Computed values

formula, symmetry, expt., functional, mean atomic volume [Å^3/atom]
Nb3TaN4, Imm2, -, GGA-PBEsol, 10.4
Sr2WCrO6, P4/mmm, -, SCAN, 12.1
ZrTiNTe2, R3m, -, LDA, 19.4
In2GaAl2As5, Cm, -, GGA-PBE, 25.8
Rb2Se3, Cmc2_1, volume = 34.02 Å³/atom (diffraction), GGA-PBEsol, 32.0
W4GaS8, F-43m, -, PET-OMat-S (machine-learned potential), 18.2
ZrHfPb2O6, Imm2, -, GGA-PBEsol, 14.3
Sb2Se2Te, R-3m, Sb2Se2Te (R3m): volume = 28.79 Å³/atom (diffraction), PBE+D4, 27.8
CaCl2, P-3m1, CaCl2 (Pnnm): volume = 28.09 Å³/atom (diffraction), PET-MAD-S 1.6+D3(BJ) (machine-learned potential), 27.6
SnGeO4, Cmmm, -, rigid-ion Morse (force field), 10.6
AlGaP2, P-4m2, -, SevenNet-0 (machine-learned potential), 20.9
BiSbScFeO6, R3, -, SevenNet-0 (machine-learned potential), 13.7
SnZr2TiS8, C2/m, -, PET-OMat-S (machine-learned potential), 23.2
BiSb (bismuth antimonide), Pm-3m, -, GGA-PBEsol, 28.1
monoclinic hafnia, P2_1/c, volume = 11.53 Å³/atom (diffraction), r²SCAN, 11.5
CdMg2Se2S, Cmc2_1, -, MACE-MPA-0 (machine-learned potential), 26.8